r²SCAN predicts that ScNiAs (F-43m) has a G-modulus of 75.5 GPa, a Young modulus of 189 GPa, a lateral contraction ratio ν of 0.25, a density ρ of 6.10 g/cc, a bulk modulus −V(∂P/∂V) of 127 GPa and a universal anisotropy index A^U of 0.01.
r²SCAN gives ordered inverse spinel Mg$_{2}$TiO$_{4}$ a G-modulus of 78.8 GPa, a Young modulus of 203 GPa, a lateral contraction ratio ν of 0.29, a density ρ of 3.55 g/cc, a bulk modulus −V(∂P/∂V) of 160 GPa and a universal anisotropy index A^U of 0.74. Measurements on it find a density of 3.52 g/cm³ (tetragonal). Measurements on Mg2TiO4 (cubic inverse spinel, Fd-3m) find a bulk modulus of 148 GPa (powder, 300 K, high-pressure XRD).
r²SCAN+U gives Cs2KFeF6 (Fm-3m) a G-modulus of 19.9 GPa, a Young modulus of 51.1 GPa, a lateral contraction ratio ν of 0.29, a density ρ of 4.26 g/cc, a bulk modulus −V(∂P/∂V) of 40.0 GPa and a universal anisotropy index A^U of 0.44.
r²SCAN gives SrLaRh2Al4 (Amm2) a G-modulus of 37.7 GPa, a Young modulus of 96.0 GPa, a lateral contraction ratio ν of 0.27, a density ρ of 5.30 g/cc, a bulk modulus −V(∂P/∂V) of 65.6 GPa and a universal anisotropy index A^U of 0.81.
r²SCAN+U gives Cr$_{2}$P$_{5}$O$_{16}$ (P2/c) a G-modulus of 43.3 GPa, a Young modulus of 98.7 GPa, a lateral contraction ratio ν of 0.14, a density ρ of 2.77 g/cc, a bulk modulus −V(∂P/∂V) of 45.4 GPa and a universal anisotropy index A^U of 0.55.
r²SCAN gives Ba2MgAl (Cmcm) a G-modulus of 13.8 GPa, a Young modulus of 34.3 GPa, a lateral contraction ratio ν of 0.24, a density ρ of 3.66 g/cc, a bulk modulus −V(∂P/∂V) of 22.2 GPa and a universal anisotropy index A^U of 0.70.
r²SCAN+U predicts that CoPtSnO6 (P42nm) has a G-modulus of 87.4 GPa, a Young modulus of 231 GPa, a lateral contraction ratio ν of 0.32, a density ρ of 7.84 g/cc, a bulk modulus −V(∂P/∂V) of 216 GPa and a universal anisotropy index A^U of 1.9.
r²SCAN predicts that TiNi$_{4}$Ga$_{3}$ (P4/mmm) has a G-modulus of 62.4 GPa, a Young modulus of 168 GPa, a lateral contraction ratio ν of 0.34, a density ρ of 8.36 g/cc, a bulk modulus −V(∂P/∂V) of 179 GPa and a universal anisotropy index A^U of 2.2.
r²SCAN predicts that PtAgB (R-3m) has a G-modulus of 42.6 GPa, a Young modulus of 114 GPa, a lateral contraction ratio ν of 0.34, a density ρ of 12.6 g/cc, a bulk modulus −V(∂P/∂V) of 118 GPa and a universal anisotropy index A^U of 1.6.
r²SCAN+rVV10 predicts that rock-salt YSb (Fm-3m) has a G-modulus of 41.3 GPa, a Young modulus of 102 GPa, a lateral contraction ratio ν of 0.24, a density ρ of 5.92 g/cc, a bulk modulus −V(∂P/∂V) of 65.9 GPa and a universal anisotropy index A^U of 1.1. Measurements on it find a density of 5.97 g/cm³ (298 K) and a bulk modulus of 66 GPa (NaCl type).
r²SCAN predicts that CaTa2O3(PO4)2 (C2/c) has a G-modulus of 56.9 GPa, a Young modulus of 143 GPa, a lateral contraction ratio ν of 0.26, a density ρ of 5.05 g/cc, a bulk modulus −V(∂P/∂V) of 93.3 GPa and a universal anisotropy index A^U of 0.64.
r²SCAN gives YbRe$_{3}$O$_{12}$ (P6$_{3}$/m) a G-modulus of 9.0 GPa, a Young modulus of 24.5 GPa, a lateral contraction ratio ν of 0.36, a density ρ of 5.87 g/cc, a bulk modulus −V(∂P/∂V) of 26.7 GPa and a universal anisotropy index A^U of 0.62.